Calculated properties

Al₂In₃P₅ in #160 by HSE03 → computed direct band gap 1.822 eV; vs experimental value: Al2In3P5 (alloy, P63mc): band gap 2.23 eV (nanostructure, 300 K, photoluminescence)
NiPtSi₂ in #31 by DFT-r2SCAN → mean atomic volume 14 Å³/atom
GeSi7 in Pmm2 by DFT-PBE → lattice parameter a 3.892 angstrom, b-axis length 7.780 angstrom, length of lattice vector c 5.498 angstrom, theoretical density 2.685 g/cm3, mean nearest-neighbour distance 2.373 angstrom
Mn₂Cd₄Se₃Te₃ in #6, -3.6% (001) biaxial strain by DFT-HSE06 → maximum spin magnetic moment on a single atom 4.492 μ_B